{"formula": "α-PbO2-type MgH2", "case": "uniaxial [010] strain of +1.6%", "xc": "GGA-PBEsol", "volume [Å³/atom]": 9.9, "experiment": "unstrained MgH2 (P42/mnm): volume 10.27 Å³/atom (diffraction)"}